hexagonal niobium mononitride [P-62m] by DFT (PBEsol) -> volumetric mass density 7.904 g/cm3, average nearest-neighbor distance 2.074 Å, cell length a 5.190 Å, cell length c 2.888 Å, average distance from the Nb site to the atoms in its nearest-neighbour shell 2.131 Å; vs lab value: NbN (hexagonal): density 8.4 g/cm³
monoclinic GeSn2S3Se3 [Cm] by r2SCAN+rVV10 -> volumetric mass density 5.035 g/cm3, average nearest-neighbor distance 2.548 Å, cell length a 19.07 Å, lattice parameter b 3.668 Å, cell length c 6.063 Å, cell angle beta (conventional cell) 90.30 degrees
cubic magnesium dihydride [Fm-3m] by DFT (PBEsol) -> volumetric mass density 1.663 g/cm3, average nearest-neighbor distance 2.043 Å, cell length a 4.719 Å, shortest interatomic distance involving Mg 2.043 Å; vs lab value: MgH2 (tetragonal, P42/mnm): density 1.45 g/cm³ (298 K)
PbSrZrSnO6 [P4/mmm] by DFT (PBEsol) -> volumetric mass density 7.227 g/cm3, average nearest-neighbor distance 2.209 Å, cell length a 4.109 Å, cell length c 16.35 Å, average nearest-neighbor distance at the 6-coordinate Zr site 2.060 Å
spinel cadmium aluminum sulfide [Fd-3m] by DFT (PBE) -> volumetric mass density 3.511 g/cm3, average nearest-neighbor distance 2.458 Å, cell length a 10.37 Å, average nearest-neighbor distance at the 4-coordinate Cd site 2.509 Å; vs lab value: density 3.65 g/cm³ (spinel, metastable high-pressure phase, X-ray density), a = 10.24 Å (spinel, metastable high-pressure phase)
cubic Hg4Se3S [P-43m], biaxially strained by +1.2% in the (001) plane by DFT (PBEsol) -> volumetric mass density 7.871 g/cm3, average nearest-neighbor distance 2.605 Å, smallest first-neighbour distance of sulfur 2.572 Å, d_max from S to its first coordination shell 2.572 Å, perpendicular strain ε⊥ along the (001) normal -1.856 %
orthorhombic Co3Cu [Cmmm] by DFT (PBEsol) -> volumetric mass density 9.404 g/cm3, average nearest-neighbor distance 2.462 Å, cell length a 4.926 Å, lattice parameter b 6.998 Å, cell length c 2.462 Å, average nearest-neighbor distance at the 12-coordinate Co site 2.466 Å
cubic KNaGeF6 [F-43m], biaxially strained by -0.5% in the (001) plane by DFT (PBE) -> volumetric mass density 2.918 g/cm3, average nearest-neighbor distance 2.007 Å, smallest first-neighbour distance of sodium 2.291 Å, d_max from Na to its first coordination shell 2.323 Å, perpendicular strain ε⊥ along the (001) normal 0.321 %
hexagonal FeTaP2I2 [P-6m2] by PBE+D3(BJ) -> volumetric mass density 7.405 g/cm3, average nearest-neighbor distance 2.557 Å, cell length a 3.447 Å, cell length c 12.04 Å, average nearest-neighbor distance at the 3-coordinate I site 2.830 Å
rhombohedral lead(II) metasilicate [R32] by DFT (PBE) -> volumetric mass density 7.791 g/cm3, average nearest-neighbor distance 1.965 Å, cell length a 5.575 Å, cell length c 13.46 Å, average nearest-neighbor distance at the 6-coordinate Si site 1.881 Å; vs lab value: PbSiO3 (monoclinic, P2/c): density 6.49 g/cm³ (293 K)
SnSiS4 [C2] by DFT (PBEsol) -> volumetric mass density 2.850 g/cm3, average nearest-neighbor distance 2.204 Å, cell length a 5.610 Å, lattice parameter b 11.09 Å, cell length c 10.31 Å, cell angle beta (conventional cell) 92.84 degrees
hexagonal Sn2SeTe [P-6m2] by DFT (PBE) -> volumetric mass density 6.004 g/cm3, average nearest-neighbor distance 3.106 Å, cell length a 4.302 Å, cell length c 7.660 Å, average nearest-neighbor distance at the 8-coordinate Sn site 3.311 Å
orthorhombic Sc3RuC4 [Immm] by DFT (PBE) -> volumetric mass density 5.090 g/cm3, average nearest-neighbor distance 1.884 Å, cell length a 3.323 Å, lattice parameter b 4.498 Å, cell length c 12.40 Å, average nearest-neighbor distance at the 4-coordinate Ru site 2.214 Å; vs lab value: a = 3.311, b = 4.489, c = 12.385 Å (293 K, X-ray diffraction, on the paper's own axes)
orthorhombic Co2PtPd3Ni6 [Pmm2] by DFT (PBE) -> volumetric mass density 10.86 g/cm3, average nearest-neighbor distance 2.546 Å, cell length a 3.664 Å, lattice parameter b 3.701 Å, cell length c 11.10 Å, average nearest-neighbor distance at the 12-coordinate Co site 2.584 Å
trigonal SnGeS4 [P-3m1] by r2SCAN+rVV10 -> volumetric mass density 4.134 g/cm3, average nearest-neighbor distance 2.493 Å, cell length a 3.538 Å, cell length c 11.84 Å, average nearest-neighbor distance at the 3-coordinate S site 2.493 Å
ZnWO3 [R-3c] by DFT (PBEsol) -> volumetric mass density 9.368 g/cm3, average nearest-neighbor distance 2.003 Å, cell length a 5.421 Å, cell length c 12.42 Å, average nearest-neighbor distance at the 6-coordinate W site 2.005 Å
monoclinic TaHfSi2 [P2_1/m] by DFT (PBEsol) -> volumetric mass density 10.94 g/cm3, average nearest-neighbor distance 2.526 Å, cell length a 5.086 Å, lattice parameter b 3.763 Å, cell length c 6.595 Å, cell angle beta (conventional cell) 91.06 degrees
hexagonal NaVSeS [P-6m2] by DFT-LDA -> volumetric mass density 4.604 g/cm3, average nearest-neighbor distance 2.496 Å, cell length a 3.297 Å, cell length c 14.17 Å, average nearest-neighbor distance at the 6-coordinate V site 2.409 Å
trigonal CaZn2P2 [P-3m1] by DFT (PBEsol) -> volumetric mass density 4.167 g/cm3, average nearest-neighbor distance 2.507 Å, cell length a 3.988 Å, cell length c 6.735 Å, average nearest-neighbor distance at the 4-coordinate P site 2.433 Å; vs lab value: a = 4.038, c = 6.836 Å (CaAl2Si2 type, X-ray diffraction)
tetragonal NbNiSi [P4_2/mmc] by DFT (PBE) -> volumetric mass density 6.342 g/cm3, average nearest-neighbor distance 2.486 Å
tetragonal Sr2SnRuO6 [I4/m] by DFT (PBE) -> volumetric mass density 6.177 g/cm3, average nearest-neighbor distance 2.132 Å, cell length a 5.676 Å, cell length c 8.195 Å, average nearest-neighbor distance at the 6-coordinate Sn site 2.088 Å
monoclinic Rb4Sb3Br3 [Cm] by DFT (PBEsol) -> volumetric mass density 3.371 g/cm3, average nearest-neighbor distance 3.113 Å, cell length a 7.797 Å, lattice parameter b 8.342 Å, cell length c 14.62 Å, cell angle beta (conventional cell) 101.3 degrees
SnO2 [Fd-3m] by DFT (PBEsol) -> volumetric mass density 2.877 g/cm3, average nearest-neighbor distance 1.919 Å, cell length a 8.862 Å, average nearest-neighbor distance at the 4-coordinate Sn site 1.919 Å; vs lab value: SnO2 (cassiterite, P42/mnm): density 6.99 g/cm³ (gem-quality mineral)
trigonal Al2NP [P3m1] by DFT (PBEsol) -> volumetric mass density 2.749 g/cm3, average nearest-neighbor distance 2.025 Å, cell length a 3.458 Å, cell length c 5.770 Å, average distance from the Al site to the atoms in its nearest-neighbour shell 2.014 Å
wurtzite indium(III) antimonide by DFT (PBEsol) -> volumetric mass density 5.671 g/cm3, average nearest-neighbor distance 2.821 Å, cell length a 4.598 Å, cell length c 7.566 Å, average nearest-neighbor distance at the 4-coordinate Sb site 2.823 Å; vs lab value: InSb (P63mc): a = 4.571, c = 7.522 Å (nanostructure, X-ray diffraction); InSb (zincblende, F-43m): density 5780 kg/m³ (298 K)
trigonal Mo2SSe3 [P-3m1], P-3m1-ordered, unlike-pair fraction 20% by PBE+D3(BJ) -> volumetric mass density 6.682 g/cm3, average nearest-neighbor distance 2.486 Å, cell length a 3.244 Å, cell length c 25.13 Å
tetragonal Co2Au [I4/mmm] by DFT (PBE) -> volumetric mass density 12.98 g/cm3, average nearest-neighbor distance 2.506 Å, cell length a 2.738 Å, cell length c 10.75 Å, average nearest-neighbor distance at the 12-coordinate Co site 2.634 Å
cubic ScAl3N4 [Pm-3m], uniaxial [110] strain of +3% by DFT (PBEsol) -> volumetric mass density 4.032 g/cm3, average nearest-neighbor distance 2.072 Å, smallest first-neighbour distance of aluminum 2.072 Å, d_max from Al to its first coordination shell 2.127 Å, average strain perpendicular to the loading direction -0.475 %
alpha-cristobalite-like carbon dioxide [P4_12_12] by DFT (PBEsol) -> volumetric mass density 3.219 g/cm3, average nearest-neighbor distance 1.374 Å, cell length a 4.029 Å, cell length c 5.596 Å, shortest interatomic distance involving C 1.374 Å; vs lab value: CO2 (solid, Pa-3): density 1.594 g/cm³ (173 K)
orthorhombic HfVSi4 [Amm2] by DFT (PBE) -> volumetric mass density 6.399 g/cm3, average nearest-neighbor distance 2.520 Å, cell length a 3.605 Å, lattice parameter b 3.565 Å, cell length c 13.80 Å, average nearest-neighbor distance at the 10-coordinate V site 2.619 Å
Y2HfNbO7 [Cm] by DFT (PBE) -> volumetric mass density 6.122 g/cm3, average nearest-neighbor distance 2.082 Å, cell length a 27.83 Å, lattice parameter b 3.954 Å, cell length c 5.535 Å, cell angle beta (conventional cell) 91.39 degrees
monoclinic hafnium orthosilicate [Pc] by DFT (PBE) -> volumetric mass density 7.532 g/cm3, average nearest-neighbor distance 1.779 Å, cell length a 4.701 Å, lattice parameter b 4.875 Å, cell length c 5.240 Å, cell angle beta (conventional cell) 96.59 degrees; vs lab value: HfSiO4 (hafnon, I41/amd): density 6.976 g/cm³ (X-ray)